Simulation summary

According to r²SCAN, a Sc substitutional on Hf in Hf2V3Rh (R-3m, no. 166) (on 1 of 8 sublattice sites) has an a-axis lattice constant of 5.130 Å, a lattice parameter c of 12.74 Å, an avg. dopant–NN distance (16 neighbors) of 3.061 Å and a volumetric strain based on volume per atom of 0.082 %.
At the r²SCAN level, a Br substitutional on Te in CdAlBiTe (R3m, no. 160) (on 1 of 7 sublattice sites) shows an a-axis lattice constant of 4.565 Å, a lattice parameter c of 22.60 Å, an avg. dopant–NN distance (4 neighbors) of 2.937 Å and a volumetric strain based on volume per atom of 1.231 %.
At the r²SCAN level, a Li substitutional on Cu in Sc5Fe2Cu (Fmmm, no. 69) (on 1 of 4 sublattice sites) shows an a-axis lattice constant of 9.562 Å, a unit-cell parameter b of 9.569 Å, a lattice parameter c of 13.28 Å, an avg. dopant–NN distance (8 neighbors) of 3.012 Å and a volumetric strain based on volume per atom of 1.715 %.
According to HSE, LiAlS2 (I-42d, no. 122) has an a-axis lattice constant of 5.563 Å, a lattice parameter c of 10.20 Å, a mass per unit volume of 2.063 g/cm^3, a ⟨dNN⟩ of 2.302 Å and a mean separation ⟨d⟩ between sulfur and its 4 closest neighbors of 2.347 Å.
At the r²SCAN level, Rh substituting for Co in C15 NbCo2 (Fd-3m) (1 in 16) shows an a-axis lattice constant of 6.710 Å, an avg. dopant–NN distance (6 neighbors) of 2.435 Å and a volumetric strain based on volume per atom of 1.606 %.
At the GGA-PBEsol level, a film, in (110) orientation, of TiMoC (approximately 8 Å thick) shows an a-axis lattice constant of 5.966 Å, a unit-cell parameter b of 8.507 Å, a ⟨dNN⟩ of 2.032 Å and a thickness between the outermost atoms of 5.933 Å.
At the r²SCAN level, a Te substitutional on Se in LaPd4Se2 (P42/mnm, no. 136) (on 1 of 8 sublattice sites) shows an a-axis lattice constant of 7.856 Å, a lattice parameter c of 4.210 Å, an avg. dopant–NN distance (6 neighbors) of 2.678 Å and a volumetric strain based on volume per atom of 1.472 %.
At the r²SCAN level, Zn2Si33C35 (R3, no. 146) (distant pair) shows an a-axis lattice constant of 8.180 Å, a lattice parameter c of 37.95 Å and a shortest Zn···Zn pair distance d_min of 4.972 Å.
At the r²SCAN level, In4GaAs5 (I-4m2) shows an a-axis lattice constant of 4.256 Å and a lattice parameter c of 30.15 Å.
According to r²SCAN, a Sb substitutional on Pb (site 1 of 2) in MgPb2SnTe4 (P2/m, no. 10) (on 1 of 8 sublattice sites) has an a-axis lattice constant of 7.740 Å, a unit-cell parameter b of 4.484 Å, a lattice parameter c of 7.792 Å, an avg. dopant–NN distance (6 neighbors) of 3.139 Å and a volumetric strain based on volume per atom of -0.805 %.
According to r²SCAN+rVV10, Ba7Tl13ZnS14 (R3, no. 146) has an a-axis lattice constant of 11.64 Å and a lattice parameter c of 27.01 Å.
According to r²SCAN, Ca5Ge3 (I4/mcm, no. 140) has an a-axis lattice constant of 7.690 Å and a lattice parameter c of 14.81 Å. In the lab, it shows a = 7.716, c = 14.885 Å.
At the r²SCAN level, an Al substitutional on Pt (site 2 of 2) in FePt3 (P4/mmm, no. 123) (on 1 of 24 sublattice sites) shows an a-axis lattice constant of 3.913 Å, a lattice parameter c of 3.816 Å, an avg. dopant–NN distance (12 neighbors) of 2.722 Å and a volumetric strain based on volume per atom of -0.286 %.
At the r²SCAN level, C substituting for N (site 2 of 3) in Ti2W3N5 (P-6m2) (1 in 20) shows an a-axis lattice constant of 2.868 Å, a lattice parameter c of 14.02 Å, an avg. dopant–NN distance (6 neighbors) of 2.165 Å and a volumetric strain based on volume per atom of 0.293 %.
According to GGA-PBEsol, a (100) film of Fe2Co3Ni2 (about 8 Å thick (on the ordered crystal's own axes)) has an a-axis lattice constant of 3.504 Å, a unit-cell parameter b of 5.529 Å, a ⟨dNN⟩ of 2.384 Å and a thickness between the outermost atoms of 6.842 Å.
At the GGA-PBEsol level, Al substituting for Ga (next to 9 Mn) in Mn6Ga5 (P63/mmc) (1 in 20) shows an a-axis lattice constant of 8.074 Å, a lattice parameter c of 4.974 Å, an avg. dopant–NN distance (9 neighbors) of 2.587 Å and a volumetric strain based on volume per atom of 0.003 %.